DFT results

With GGA-PBE, we obtain for the orthorhombic TiO2(001) surface [Pnma, No. 62] (film 9.1 angstroms in thickness) an ionization potential of 6.6 eV. In the lab, TiO2 (P42/mnm) shows an ionisation energy of 7.36 eV (single crystal, (001) face, photoelectron spectroscopy).
Calculations on a Si dopant on a Ga site in rhombohedral ordered Al1.5Ga0.5O3 [R3, No. 146] (1 out of 4) with PBEsol+D3(BJ) (remark: doubtful: it includes the strain energy of another functional's geometry) yield a ΔE_sub of 1.5 eV.
Calculations on the (11-20) surface of AlB2P3 [P3m1] (6.8 Å film) with GGA-PBEsol yield a conduction band minimum below the vacuum level of 4.8 eV.
With PBE+D3(BJ), we obtain for monoclinic ZrSnSe2S2 [P2/m, No. 10] an a of 6.580 Å, a b-axis length of 3.695 Å, a unit-cell parameter c of 11.83 Å, a volumetric mass density of 4.991 g/cc, an average distance from each atom to its closest neighbor of 2.585 Å and a conventional-cell β of 91.34 degrees.
With WC, we obtain for the (001) surface of TaNb2Al9 [Immm] (5.7 Å film) a D(E) averaged from about 0.2 eV below to about 0.2 eV above E_F of 0.671 states/eV per atom.
With GGA-PBE, we obtain for wurtzite AlP a Γ-point frequency of the computational cell's topmost phonon branch of 425.6 cm^-1.
With MACE-MPA-0 (machine-learned potential), we obtain for tetragonal NaLi2TlTe3 [P4/mmm, No. 123] a Hill shear modulus of 8.69 GPa, an aggregate Young's modulus Y (VRH) of 23.39 GPa and a Γ-point frequency of the computational cell's topmost phonon branch of 161.5 cm^-1.
Calculations on a Ge dopant on an Al site (next to 3 N) in trigonal ordered In1.5Al1.5N2P [P3m1, No. 156] (11.1% Ge doping) with DFT-LDA yield a D(E) averaged from about 0.4 eV below to about 0.4 eV above E_F of 0.091 states/eV per atom.
With GGA-PBEsol, we obtain for cubic Ca3NSb [Pm-3m, No. 221] a V/N of 22 Å^3/atom. Measurements on it find a volume of 22.87 Å³/atom (diffraction).
With PBE+D3(BJ), we obtain for an atomically thin sheet of hexagonal ordered In0.5Ga0.5S [P6_3mc, No. 186] (2-layer stack) (remark: doubtful) a conduction band minimum below the vacuum level of 4.9 eV.
Calculations on the monoclinic HfVO4(001) surface [P2_1, No. 4] (film 5.0 angstroms in thickness) with r²SCAN yield a magnetic moment per atom of 0.2 μB per atom.
With GGA-PBE, we obtain for the (100) surface of beta-Ga2O3 [C2/m] (12.1 Å film) an ionization potential of 7.0 eV.